First-principles data

InGa4As5 (Cm) was studied in HSE, where its calculated E_g^dir equals 1.063 eV. When Ga0.8In0.2As (alloy, F-43m) is measured, the band gap is 1.13 eV (film, 300 K, direct; epitaxial single crystal on (100) GaAs, n = 1e17-1e18 cm-3, electroreflectance).
Within MS2, rhombohedral Zr4C2AsO (R-3m, No. 166) is found to have a calculated band gap E_g of 0.0 eV.
Within r2SCAN0, beta-SnS (Cmcm, No. 63) (ε_biax = +2% in the (010) plane, all other strains zero) is found to have a calculated band gap E_g of 1.9 eV. When unstrained SnS (Pnma) is measured, the band gap is 1.01 eV (powder, diffuse reflectance spectroscopy).
trigonal CoAg3C6N6 (P-31m, No. 162) was studied in r²SCAN, where its electron effective mass equals 1.36 m_e.
Within rVV10, SiF4 (C2/c) (+1% biaxial strain in the (001) plane) (remark: doubtful) is found to have a m_h* (harmonic average over directions) of 7.190 m_e.
Within r²SCAN, monoclinic Ca2WSeO8 (P2/c, No. 13) (under uniaxial strain of +2.25% in the [100] direction, other dimensions fixed) is found to have a m_h* (harmonic average over directions) of 2.419 m_e, an elastic strain energy of 2.481 meV/atom and a tension-positive uniaxial stress of 3.242 GPa.
orthorhombic Cu2ZnZrS4 (Pmn2_1, No. 31) was studied in PET-OMat-S+D3(BJ) (machine-learned potential), where its average volume per atom equals 19 Å³/atom.
trigonal PdNi3Au3In3 (P3m1, No. 156) (-1.6% isotropic strain within the (0001) plane) was studied in r²SCAN, where its calculated band gap E_g equals 0.0 eV.
Within r²SCAN, LiLuF4 (I41/a) is found to have an average volume per atom of 11 Å³/atom.
trigonal PbMnCdF6 (P312, No. 149) was studied in HSE, where its maximum local spin moment equals 4.639 Bohr magnetons.
Within rVV10, triclinic C26H26Br2N2Te3 (P-1, No. 2) is found to have a ΔE_f of 0.0 eV/atom.
trigonal AlBiO3 (P-3m1, No. 164) was studied in GGA-PBEsol, where its ΔE_f equals -1.7 eV/atom.
Within PBEsol+DMFT, hexagonal ZrNi2Ge (P6_3/mmc, No. 194) (+2.4% isotropic strain within the (0001) plane) is found to have a max. long-lived d moment (PM state) of 0.065 Bohr magnetons, a max. d-shell μ_inst of 1.018 Bohr magnetons and a quasiparticle mass enhancement of 1.220.
Within r²SCAN, Ta3Cr5 (Cmmm) (+3% uniaxial strain along [010]) is found to have an electronic density of states near the Fermi level (within about 0.2 eV) of 0.679 states/eV per atom, an elastic strain energy of 6.458 meV/atom and a tension-positive uniaxial stress of 5.425 GPa.
Within r2SCAN+D4, C10H4As2S2 (P21/c) is found to have an electron effective mass of 2.44 m_e.
tetragonal BaPbAl4S8 (P422, No. 89) (-1.5% isotropic strain within the (100) plane) was studied in MACE-MPA-0 (machine-learned potential), where its average volume per atom equals 25 Å³/atom.
Within GGA-PBEsol, hexagonal V4AuAlB2 (P-6m2, No. 187) is found to have a bulk modulus K of 177 GPa.
Within GGA-PBEsol, rhombohedral BaAl2GeO6 (R-3, No. 148) (remark: without LO-TO splitting) is found to have a highest Γ-point phonon frequency of 657 1/cm.
Within G0W0+BSE, trigonal ZrAs2O6F2 (P-3m1, No. 164) (-2.4% axial strain in the [0001] direction) is found to have a lowest direct exciton binding energy of 1.288 eV, an E_X (lowest bright state) of 6.546 eV and a n_BSE(589 nm) of 1.709.
Within GGA-PBEsol, monoclinic Na2ScSbSe4 (P2/m, No. 10) is found to have an average volume per atom of 24 Å³/atom.
tetragonal Rb4HfSe4 (I-42m, No. 121) was studied in HSE, where its calculated E_g^dir equals 3.105 eV.
cubic CrMn2Pt (Fm-3m, No. 225) (using the CrMn2Co cell parameters) was studied in MS-PBEl (remark: doubtful), where its calculated band gap E_g equals 0.0 eV.
Ba2ZrGeO6 (P4/mmm) (P4/mmm order with 67% unlike pairs) was studied in r²SCAN, where its total-energy difference E − E(ordered Fm-3m) equals 31.26 meV/atom.
Within GGA-PBEsol, orthorhombic Zr3NbTi2Ge4 (Amm2, No. 38) (ε_biax = +1.6% in the (100) plane, all other strains zero) is found to have an electronic density of states near the Fermi level (within about 0.2 eV) of 0.841 states/eV per atom, an elastic strain energy of 8.834 meV/atom and an average in-plane stress (σ_xx + σ_yy)/2 (tensile > 0) of 5.045 GPa.
tetragonal Pd2CuIn (P4/mmm, No. 123) was studied in HSE, where its C13 equals 120.0 GPa, its C33 equals 184.0 GPa, its C44 equals 74.87 GPa, its ν_H equals 0.326, its isotropic aggregate V_P equals 4.506 km s⁻¹ and its aggregate shear-wave velocity V_S equals 2.288 km s⁻¹.
monoclinic ordered Cd0.75Zn0.25Te0.5Se0.5 (Pm, No. 6) (P1 atomic arrangement with 58% mixed pairs) was studied in Stillinger-Weber (force field), where its bulk modulus K equals 52 GPa.
tetragonal BaAu2AlSn (P4/nmm, No. 129) (under an applied pressure of 1.5 GPa) was studied in r²SCAN, where its average volume per atom equals 24 Å³/atom.
triclinic C28H24N2O4S4 (P-1, No. 2) (under an applied pressure of 2 GPa) was studied in r2SCAN+D3(BJ), where its average volume per atom equals 9 Å³/atom. In the lab, C28H24N2O4S4 (P-1) at ambient pressure shows a volume of 10.78 Å³/atom (296 K, diffraction).
orthorhombic-I ZrO2 (Pbca) (+1.6% biaxial strain in the (001) plane, other dimensions held) was studied in GW (G₀W₀@HSE06), where its calculated band gap E_g equals 5.6 eV. In experiments on unstrained ZrO2 (P21/c), the band gap is 5.5 eV.
Au2PdIn (I4/mmm) was studied in optB86b-vdW, where its ΔE_f equals -0.3 eV/atom.
hexagonal Na2NbVS4 (P-6m2, No. 187) was studied in LDA (remark: doubtful: the result may have an error that comes from the set-up or the analysis), where its electron effective mass equals 0.82 m_e.
trigonal Zr6Ge2N (P-31m, No. 162) (-2% isotropic strain within the (11-20) plane) was studied in r²SCAN, where its lattice strain Δd/d_0 of the (11-20) planes equals 2.464 %.